First-principles data

Q: What does HSE give for GeO4Si in C2221?
A: The calculated band gap is 5.96 eV.

Task: estimate the LDA result for the S2TiZr(110) surface in P4mm (9.8 Å thin film).
Answer: workfunction 3.65 eV

Task: estimate the GGA-PBEsol result for Cl6CsPdRb in F-43m.
Answer: polycrystalline shear wave velocity 1.413 km s⁻¹ and elastic-constant Debye temperature TD 154.1 K

Task: estimate the r²SCAN result for B2AsN in Cm.
Answer: static relative permittivity 9.7

Q: What does vdW-DF-C09 give for the (10-10) surface of Ti2Ga in P63/mmc (15.5 Å film)?
A: The density of states within about 0.2 eV of the Fermi energy is 1.386 states/eV per atom.

Task: estimate the GGA-PBE result for the (100) surface of Ru3Ir in Imm2 (4.0 Å film) (remark: doubtful: it includes the strain energy of another functional's geometry).
Answer: γ_surf 3.24 J/m²

Task: estimate the optB88-vdW result for the zinc blende gallium arsenide(110) surface in F-43m (16.3 Å thin film).
Answer: calculated minimum direct band gap 0.560 eV
Experiment gives bulk GaAs (zincblende, F-43m) a band gap of 1.43 eV.

Task: estimate the MACE-MPA-0 (machine-learned potential) result for Bi substituting for Te (next to 2 Cd, 1 Mg and 1 Zn) in MgCd2ZnTe4 in Amm2 (1 in 16).
Answer: ΔE_sub 1.54 eV

Task: estimate the GGA-PBE result for a neutral P vacancy (site 4 of 5) in In2Ga2AlP5 in Cm (30-atom cell) (remark: doubtful: the moment doesn't fit the electron count, so bands are partly filled on this k-mesh).
Answer: calculated largest energy gap near the Fermi level 0.279 eV and calculated ε(lowest unoccupied) − ε(highest occupied) 0.000 eV

Task: estimate the PET-OMat-S (machine-learned potential) result for CoFeNi in P3m1.
Answer: Hill shear modulus 56.28 GPa, isotropic Young's modulus in the Voigt–Reuss–Hill (VRH) scheme 151.9 GPa, single-crystal elastic constant C11 289.5 GPa, single-crystal elastic constant C12 138.8 GPa, single-crystal elastic constant C13 84.75 GPa and single-crystal elastic constant C33 316.7 GPa
When CoFeNi (alloy, Fm-3m) is measured, the Young's modulus is 174 GPa (isotropic average from single-crystal sound velocities). When CoFeNi (fcc, Fm-3m) is measured, the shear modulus is 62.1 GPa.

Q: What does r²SCAN give for the LiNbO3-type lithium tantalate(11-20) surface (10.4 Å thin film)?
A: The VBM depth below vacuum is 7.13 eV.

Task: estimate the GGA-PBE result for the Sc_Fe defect in AlBi2FeO6 in R3 (1 out of 4) (remark: not the ground state).
Answer: cell spin magnetic moment 15 Bohr magnetons and maximum site-projected spin moment 4.140 Bohr magnetons

Task: estimate the vdW-DF-C09 result for a sheet of Mo2SeTe3 in Pmn21 (2 layers thick) (remark: doubtful).
Answer: VBM depth below vacuum 4.62 eV

Task: estimate the r²SCAN result for the Cd_In defect in Al3AsInSb3 in R3m (1 out of 4).
Answer: cell parameter a 4.321 angstrom, c lattice constant 43.03 angstrom, average distance from the dopant site to its 4 nearest neighbors 2.756 angstrom and change in cell volume per atom -0.536 %

Task: estimate the HSE result for the α-tellurium dioxide(001) surface (7.4 Å thin film).
Answer: calculated band gap 4.63 eV
In experiments on bulk TeO2 (α, P41212), the optical gap is 3.75 eV.

Task: estimate the LDA result for the Au2IrPt(11-20) surface in P-6m2 (6.9 Å thin film).
Answer: density of states within about 0.2 eV of the Fermi energy 0.992 states/eV per atom

Q: What does vdW-DF2 give for a sheet of LiFeI4 in C2/m (1 layer)?
A: The density of states within about 0.2 eV of the Fermi energy is 0.784 states/eV per atom, the spin polarization near the Fermi level is -15.49 % and the maximum site-projected spin moment is 3.567 Bohr magnetons.

Task: estimate the r²SCAN result for the GeN2Sn(010) surface in Ima2 (7.7 Å thin film).
Answer: γ_surf 1.15 J/m²

Task: estimate the GGA-PBEsol result for Ge2Si5Sn3 in Cm.
Answer: density of states within about 0.4 eV of the Fermi energy 0.100 states/eV per atom

Task: estimate the GGA-PBE result for the zinc tantalate(001) surface in C2 (17.5 Å thin film).
Answer: EA 2.09 eV

Q: What does LDA give for spinel Fe2GeO4?
A: The average volume per atom is 10.2 A^3/atom.
As measured, it has a volume of 10.63 Å³/atom (diffraction).

Q: What does GGA-PBEsol give for Au2In2SbSn in Amm2?
A: The formation energy from the elements is -0.15 eV/atom.

Q: What does GGA-PBEsol give for the Bi3SbSe2Te4(010) surface in Cm (8.6 Å thin film)?
A: The EA is 4.31 eV.

Task: estimate the GGA-PBE result for PtSe6SnTi in Cm (remark: doubtful: it includes the strain energy of another functional's geometry).
Answer: formation energy from the elements -0.56 eV/atom

Task: estimate the r²SCAN result for the Ag_Ir defect (site 2 of 2) in Ir3V in I4/mmm (1 out of 24).
Answer: cell parameter a 3.831 angstrom, c lattice constant 7.607 angstrom, average distance from the dopant site to its 12 nearest neighbors 2.764 angstrom and change in cell volume per atom 0.721 %

Task: estimate the GGA-PBE result for Al4As2PSb in R3m (remark: without LO-TO splitting).
Answer: highest Γ-point phonon frequency 423 cm-1

Task: estimate the r2SCAN+SOC result for the Bi_W defect in NbSe3TeW in P3m1 (1 out of 4) (remark: doubtful: it includes the strain energy of another functional's geometry).
Answer: ΔE_sub 3.31 eV

Task: estimate the MACE-MPA-0 (machine-learned potential) result for the V_Bi[0] defect (site 2 of 2) in kochkarite (Bi4PbTe7) (36-atom supercell, elemental reference states) (remark: doubtful: it includes the strain energy of another functional's geometry).
Answer: formation energy 1.27 eV

Q: What does GGA-PBEsol give for the V_Pb[0] defect (site 1 of 2) in C2GePb in P3m1 (calculated in a cell of 32 atoms)?
A: The mean radial displacement of the defect's first coordination shell (positive outward) is -0.044 angstrom and the max. displacement of host atoms is 0.142 angstrom.

Task: estimate the HSEsol result for the Al2AsP(100) surface in Pmn21 (3.9 Å thin film).
Answer: VBM depth below vacuum 6.36 eV

Task: estimate the WC result for the (11-20) surface of Pb4SnSe4Te in R3m (6.5 Å film) (remark: doubtful: it includes the strain energy of another functional's geometry).
Answer: γ_surf 0.56 J/m²

Task: estimate the GGA-PBE result for a neutral Al vacancy (site 2 of 2) in GaAl2N3 in P63mc (48-atom cell) (remark: doubtful: the moment doesn't fit the electron count, so bands are partly filled on this k-mesh).
Answer: cell spin magnetic moment 2.03 Bohr magnetons and maximum site-projected spin moment 0.450 Bohr magnetons